First-principles data

Cu₂ZnPbSe₄ (space group I4̄2m)
functional: GGA-PBEsol
V/N: 23.4 Å³/atom

SiS₂ (space group P4₂/nmc)
functional: rVV10
V/N: 21.2 Å³/atom
measured: SiS2 (I-42d): volume = 21.34 Å³/atom (diffraction)

Ba₃Sr₂CaPd₃Ag₃ (space group C2), (100) biaxial strain, ε = +2%
functional: MACE-MPA-0 (machine-learned potential)
V/N: 32.3 Å³/atom

Ta₂IrNi₈ (space group C2/m), (001) biaxial strain, ε = +0.75%
functional: GGA-PBEsol
V/N: 12.0 Å³/atom

AlYZn2 (space group Fm-3m)
functional: HSE03
V/N: 18.5 Å³/atom

HfTaV₂Ge₂ (space group P4mm)
functional: vdW-DF-cx
V/N: 15.4 Å³/atom

NaBrF₂ (space group R3̄m)
functional: r²SCAN
V/N: 17.9 Å³/atom

D022 TaPd₃ (space group I4/mmm), (110) biaxial strain, ε = +1%
functional: SevenNet-l3i5 (machine-learned potential)
V/N: 15.8 Å³/atom
measured: unstrained TaPd3 (I4/mmm): volume = 15.01 Å³/atom (diffraction)

Sr₄SbAsBr₂ (space group I4̄m2)
functional: PET-OMat-S (machine-learned potential)
V/N: 35.5 Å³/atom

Li₂CuAsS₄ (space group Pc)
functional: PET-MAD-S 1.6 (machine-learned potential)
V/N: 19.7 Å³/atom

Mn₃Pt₅ (space group P4/mmm)
functional: GGA-PBEsol
remark: not the ground state
V/N: 14.4 Å³/atom

Ru₂AgCu₃ (space group Amm2)
functional: PET-OMat-S (machine-learned potential)
V/N: 13.8 Å³/atom